| formula | space group | system | theory | V/N [Å^3/atom] | experiment |
|---|---|---|---|---|---|
| Cd5Mg2STe6 | Cm, #8 | under uniaxial strain of +1% in the [010] direction | GGA-PBEsol | 32.2 | - |
| CdCsAs3O6 | R3, #146 | - | GGA-PBEsol | 19.9 | - |
| USrO4 | R-3m | - | r2SCAN meta-GGA | 13.7 | - |
| Pb4MgS2Se3 | R3m, #160 | - | PET-OMat-S (machine-learned potential) | 34.6 | - |
| V2MoO8 | Cmm2 | - | GGA-PBEsol | 12.9 | volume 13.18 Å³/atom (diffraction) |
| BiCuSr | P-6m2, #187 | - | GGA-PBEsol | 27.2 | - |
| HgZn2CdS4 | I-4, #82 | - | GGA-PBEsol | 21.9 | - |
| Co5Ti | Cm, #8 | +0.75% (010) biaxial strain | MACE-MPA-0 (machine-learned potential) | 11.7 | - |
| MgCdS2 | P-4m2 | - | SevenNet-0 (machine-learned potential) | 24.6 | - |
| Sr2TeCl2 | R-3m, #166 | - | r2SCAN+D3(BJ) | 33.6 | - |
| MgNaSbCl6 | P312, #149 | - | GGA-PBEsol | 25.6 | - |
| FeSe4 | C2/m | - | GGA-PBEsol | 19.3 | - |
| CdAuKS2 | P2/c, #13 | - | GGA-PBEsol | 25.3 | - |
| Sb4TeSe3Br4 | P3m1, #156 | - | r2SCAN+D3(BJ) | 30.9 | - |
| Ir4Zn3Si | I4/mmm | - | vdW-DF-cx | 13.3 | - |
| CuCo3TaTi | R3m, #160 | - | r2SCAN meta-GGA | 12.4 | - |